DFT results

SCAN gives tetragonal NiSn₄ [I4/mmm] (+2.4% biaxial (001) strain at constant perpendicular cell length) a density of states within about 0.2 eV of the Fermi level of 0.491 states/eV per atom.

GGA-PBEsol predicts that rhombohedral Sc₂InS [R3m] has a density of states within about 0.2 eV of the Fermi level of 0.541 states/eV per atom, a shear modulus (Hill average) of 47.18 GPa, a Young's modulus (Hill average) of 118.5 GPa, an elastic constant C11 of 133.7 GPa, an elastic constant C12 of 44.26 GPa and an elastic constant C13 of 56.44 GPa.

revTPSS gives cubic MgScCu₂ [Fm3̄m] a density of states within about 0.2 eV of the Fermi level of 0.675 states/eV per atom and a mean Fermi velocity of 4.980 10⁵ m/s.

r2SCAN+rVV10 predicts that tetragonal MgNb₂Ni₃ [P4/mmm] (-0.8% (001) biaxial strain) has a density of states within about 0.2 eV of the Fermi level of 0.649 states/eV per atom.

BLYP predicts that monoclinic YN₂ [C2/c] (in the LaN₂ lattice) has a density of states within about 0.2 eV of the Fermi level of 0.561 states/eV per atom.

DFT-LDA gives monoclinic Sn₇C [Pm] a density of states within about 0.2 eV of the Fermi level of 0.185 states/eV per atom.

rVV10 gives monoclinic TaNb₂Mo₃Al₂ [C2] a density of states within about 0.2 eV of the Fermi level of 0.951 states/eV per atom.

GGA-PBEsol gives cubic Ba₂ZrTaO₆ [Fm3̄m] a density of states within about 0.2 eV of the Fermi level of 0.190 states/eV per atom, a shear modulus (Hill average) of 91.74 GPa, a Young's modulus (Hill average) of 234.8 GPa, an elastic constant C11 of 348.1 GPa, an elastic constant C12 of 91.98 GPa and an elastic constant C44 of 73.20 GPa.

GGA-PBEsol predicts that tetragonal TiIr₅P [P4/mmm] has a density of states within about 0.2 eV of the Fermi level of 0.512 states/eV per atom, a shear modulus (Hill average) of 163.1 GPa, a Young's modulus (Hill average) of 416.8 GPa, an elastic constant C11 of 497.7 GPa, an elastic constant C12 of 223.2 GPa and an elastic constant C13 of 215.3 GPa.

WC gives hexagonal TiO [P6̄2m] (+4.5% (0001) biaxial strain) a density of states within about 0.2 eV of the Fermi level of 0.161 states/eV per atom.

HISS predicts that monoclinic TaVSi₄ [Cm] (in the TaNbSi₄ lattice) has a density of states within about 0.2 eV of the Fermi level of 0.395 states/eV per atom.

Experimentally, Ni (Fm-3m) has an ordered moment of 0.62 μB (for Ni, neutron scattering). TPSS gives hcp Ni [P6₃/mmc] a density of states within about 0.2 eV of the Fermi level of 1.958 states/eV per atom, a spin polarisation near the Fermi level of -83.52 % and a largest spin moment on one atom of 0.646 μB.

Experiment gives TiN (Fm-3m) a shear modulus of 192 GPa (cubic), a Young's modulus of 440 GPa, a C11 of 625 GPa (cubic) and a C12 of 165 GPa (cubic). GGA-PBEsol gives TiN a density of states within about 0.2 eV of the Fermi level of 0.401 states/eV per atom, a mean Fermi velocity of 7.327 10⁵ m/s, a shear modulus (Hill average) of 199.4 GPa, a Young's modulus (Hill average) of 489.9 GPa, an elastic constant C11 of 640.2 GPa and an elastic constant C12 of 131.1 GPa.

TASK predicts that monoclinic In₂GaAsSb₂ [Cm] has a density of states within about 0.2 eV of the Fermi level of 0.345 states/eV per atom.

TM gives rhombohedral Li₂MoBr₆ [R3̄] a density of states within about 0.2 eV of the Fermi level of 0.571 states/eV per atom, a spin polarisation near the Fermi level of 100 % and a largest spin moment on one atom of 1.759 μB.

AM05 predicts that trigonal Hf₂NbC₃ [P3̄m1] (under uniaxial strain of -0.8% in the [0001] direction) has a density of states within about 0.2 eV of the Fermi level of 0.269 states/eV per atom.

HSEsol predicts that hexagonal W₆GeSi₂ [P6̄2m] (in the Ti₆GeSi₂ lattice) has a density of states within about 0.2 eV of the Fermi level of 0.409 states/eV per atom.

GGA-PBEsol gives monoclinic MoRh [P2₁/m] (remark: doubtful: it relaxed to a cell whose proportions differ from the given one's by over 8%) a density of states within about 0.2 eV of the Fermi level of 0.760 states/eV per atom, a mean Fermi velocity of 5.126 10⁵ m/s, a Drude plasma energy (mean over directions) of 6.937 eV and a resistivity times mean free path, ρλ (mean over directions) of 6.386 10⁻¹⁶ Ω m².

TM gives orthorhombic SrCaRh₄Sn₄ [Cmmm] (under uniaxial strain of -1.5% in the [001] direction) a density of states within about 0.2 eV of the Fermi level of 0.397 states/eV per atom.

OFR2 gives tetragonal YbNi₂Si₂ [I4/mmm] (+1.5% (100) biaxial strain) a density of states within about 0.2 eV of the Fermi level of 0.591 states/eV per atom, an energy relative to the unstrained cell of 4.566 meV/atom and a mean in-plane stress, positive in tension of 3.373 GPa.

GGA-PBEsol predicts that tetragonal Ti₂Mo [I4/mmm] has a density of states within about 0.2 eV of the Fermi level of 1.640 states/eV per atom and a mean Fermi velocity of 2.656 10⁵ m/s.

DFT-LDA predicts that A15 V₃Ir (+1.2% (111) biaxial strain) has a density of states within about 0.2 eV of the Fermi level of 0.700 states/eV per atom.

Measurements on Ni3Al (Pm-3m) find an ordered moment of 0.075 μB (cubic Cu3Au type (L1_2), for Ni, magnetisation). PBEsol+SOC predicts that gamma′-Ni₃Al [Pm3̄m] has a density of states within about 0.2 eV of the Fermi level of 0.925 states/eV per atom, a largest spin moment on one atom of 0.237 μB and a largest orbital moment on one atom, in size of 0.015 μB.

rVV10 gives tetragonal MgLaPt [P4/nmm] a density of states within about 0.2 eV of the Fermi level of 0.711 states/eV per atom.

DFT-LDA predicts that PbGe [P63mc] has a density of states within about 0.2 eV of the Fermi level of 0.084 states/eV per atom.

r2SCAN-L gives Cu3Au-type PdCu₃ a density of states within about 0.2 eV of the Fermi level of 0.380 states/eV per atom and a mean Fermi velocity of 6.981 10⁵ m/s.

MS-PBEl gives hexagonal Hf₄ZnO₂S [P6̄m2] a density of states within about 0.2 eV of the Fermi level of 0.639 states/eV per atom.

WC gives orthorhombic V₅Pd [Cmmm] (under uniaxial strain of -2.25% in the [001] direction) a density of states within about 0.2 eV of the Fermi level of 0.892 states/eV per atom.

HSE predicts that orthorhombic Hf₂PtPd [Cmmm] has a density of states within about 0.2 eV of the Fermi level of 0.640 states/eV per atom and a mean Fermi velocity of 6.598 10⁵ m/s.

MS-B86bl gives rhombohedral Ge₆SiC [R3m] (uniaxial [0001] strain of +1%, laterally clamped) a density of states within about 0.2 eV of the Fermi level of 0.061 states/eV per atom.

r²SCAN predicts that tetragonal LaCd₂HgSi [I4mm] has a density of states within about 0.2 eV of the Fermi level of 0.258 states/eV per atom.

HSE gives tetragonal Ta₂Pd [P4/nmm] (pressurized to 2 GPa) a density of states within about 0.2 eV of the Fermi level of 0.644 states/eV per atom.